First-principles data

formula & symmetry & system & method & remark & ΔEf [eV/atom] & experiment \\
\hline
ordered BiSbSe0.75S0.25Te2 & - & 2D slab & SevenNet-0+D3(BJ) (machine-learned potential) & - & -0.16 & - \\
antimony trisulfide & C2/m, No. 12 & - & PBE+D3(BJ) & - & -0.35 & Sb2S3 (phase not stated): formation enthalpy -33.9 kcal/mol (lilac form; from rhombic S) \\
ordered Ga0.6Al0.4N & Cm, No. 8 & - & PET-OMat-S+D3(BJ) (machine-learned potential) & - & -0.98 & - \\
rhombohedral bismuth selenide & - & 2D slab, 1L & LDA & - & -0.36 & - \\
ordered Hf0.5Ti0.5S2 & P2/m, No. 10 & 2D slab, 1L & r2SCAN & doubtful: it includes the strain energy of another functional's geometry & -1.63 & - \\
Sr2Ca2AsPBr2 & I4/mmm, No. 139 & - & PBEsol & - & -1.53 & - \\
ordered W0.5Mo0.5Si2 & C2/m, No. 12 & - & PBE & doubtful: it includes the strain energy of another functional's geometry & -0.41 & - \\
Co2PtNiSi4 & Pm, No. 6 & - & LDA & - & -0.68 & - \\
Pd2In3 & P-3m1 & - & PBE & - & -0.47 & formation enthalpy -285 kJ/mol (at 300 K, by direct drop calorimetry) \\
Ti6AlTlN2 & Fm-3m, No. 225 & - & PBE & - & -0.84 & - \\
ordered Zn0.5Hg0.5Te & R3m, No. 160 & - & PBE & - & -0.29 & - \\
Co2NiSi6 & P-3m1, No. 164 & - & PBE & doubtful: it includes the strain energy of another functional's geometry & -0.38 & - \\
LaGe2NbO8 & I-4m2 & - & PBEsol & - & -2.33 & - \\
CdHg2S3 & Cmc21, No. 36 & - & r²SCAN+D3(BJ)-ATM+SOC & doubtful: it includes the strain energy of another functional's geometry & -0.47 & - \\
TiReSi & P-62m, No. 189 & - & PBE & doubtful: it includes the strain energy of another functional's geometry & -0.72 & - \\
LiGaAsI & R3m & - & PBE+D3 & doubtful: it includes the strain energy of another functional's geometry & -0.78 & - \\
Sn3SeTe2 & C2/m, No. 12 & - & LDA & - & -0.28 & - \\
ordered W0.5Mo0.5N & P3m1, No. 156 & - & PW91 & doubtful: it includes the strain energy of another functional's geometry & -0.16 & - \\
CdFe2Sb2P6O24 & R-3, No. 148 & - & PBE & - & -1.86 & - \\
Ti12BCSi4 & P-62m, No. 189 & - & PET-OMat-S (machine-learned potential) & - & -0.63 & - \\
KInTe2 & I4/mcm, No. 140 & - & RPBE+D3 & doubtful: it includes the strain energy of another functional's geometry & -0.81 & - \\
ordered Al0.75In0.25As & P-43m, No. 215 & - & r2SCAN & - & -0.56 & - \\
Fe2Ni3Al5 & C2/m, No. 12 & - & PET-OMat-S (machine-learned potential) & - & -0.53 & - \\
ordered K0.5Na1.5Te & P-4m2, No. 115 & - & PBE & - & -0.93 & - \\